{"compound": "Rb6BaSnNb6O21", "space_group": "R3", "method": "DD-r2SCANH with spin-orbit coupling", "computed band-gap energy [eV]": 4.50}
{"compound": "InGe2P", "space_group": "Pmn21", "method": "DD-r2SCANH with spin-orbit coupling", "computed band-gap energy [eV]": 0.92}
{"compound": "Sn3As3P", "space_group": "I213, no. 199", "method": "HSE06", "computed band-gap energy [eV]": 1.17}
{"compound": "Sc3InO6", "space_group": "R-3, no. 148", "method": "HSE06", "computed band-gap energy [eV]": 5.63}
{"compound": "ScAl6N7", "space_group": "P63, no. 173", "method": "HSE06", "computed band-gap energy [eV]": 5.26}
{"compound": "aluminum antimonate (AlSbO4)", "space_group": "P2/c, no. 13", "method": "HSE06", "computed band-gap energy [eV]": 4.31}
{"compound": "LiZnSn", "space_group": "F-43m", "method": "r2SCAN+rVV10", "computed band-gap energy [eV]": 0.00}
{"compound": "InGa2N3", "space_group": "Pna21", "method": "HSE06", "computed band-gap energy [eV]": 2.17}
{"compound": "BeGeN2", "space_group": "P-4m2, no. 115", "method": "r2SCAN", "computed band-gap energy [eV]": 3.71, "experimental value": "BeGeN2 (Pmc21): band gap = 4.9 eV (powder, diffuse reflectance)"}
{"compound": "TiV6O17", "space_group": "C2/m, no. 12", "method": "HSE06", "computed band-gap energy [eV]": 3.60}
{"compound": "NaAlSn5", "space_group": "P21, no. 4", "method": "HSE06", "computed band-gap energy [eV]": 0.70}
{"compound": "SnSe", "space_group": "R-3m", "method": "HSE06", "computed band-gap energy [eV]": 0.62, "experimental value": "SnSe (B29, Pnma): band gap = 0.88 eV"}
{"compound": "phosphorus trifluoride (PF3)", "space_group": "Pnma, no. 62", "method": "HSE06+D3", "computed band-gap energy [eV]": 7.24}
{"compound": "Th2Pt4InSn", "space_group": "P-3m1, no. 164", "method": "r2SCAN", "computed band-gap energy [eV]": 0.00}
{"compound": "Cs2HgPdF6", "space_group": "Fm-3m", "method": "HSE06", "computed band-gap energy [eV]": 2.45}
{"compound": "CuSbS2", "space_group": "C2/c", "method": "DD-RSH-CAM with spin-orbit coupling", "computed band-gap energy [eV]": 1.95, "experimental value": "CuSbS2 (phase not stated): band gap = 1.55 eV (300 K, indirect, optical absorption)"}
{"compound": "Al4SiO8", "space_group": "C2/m, no. 12", "method": "DD-r2SCANH", "computed band-gap energy [eV]": 8.79, "experimental value": "Al4SiO8 (mullite, Pbam): band gap = 7.7 eV (single crystal, electron energy loss)"}
{"compound": "silicon monosulfide (SiS)", "space_group": "Cmc21, no. 36", "method": "DD-RSH-CAM", "computed band-gap energy [eV]": 1.01}
{"compound": "InAl5Sb6", "space_group": "Cm, no. 8", "method": "r2SCAN+rVV10", "computed band-gap energy [eV]": 0.67}
{"compound": "HgGa4P4Se", "space_group": "R3m, no. 160", "method": "HSE06", "computed band-gap energy [eV]": 1.63}
{"compound": "ZnIn2GeN4", "space_group": "I-42m", "method": "r2SCAN+rVV10", "computed band-gap energy [eV]": 0.77}
{"compound": "AgHg2AlTe4", "space_group": "I-42m, no. 121", "method": "HSE06", "computed band-gap energy [eV]": 0.97}
{"compound": "Rb5AlO4", "space_group": "Pnma, no. 62", "method": "HSE06", "computed band-gap energy [eV]": 2.83}
{"compound": "ZnGa2SnP4", "space_group": "I-42m", "method": "HSE06+D3", "computed band-gap energy [eV]": 2.04}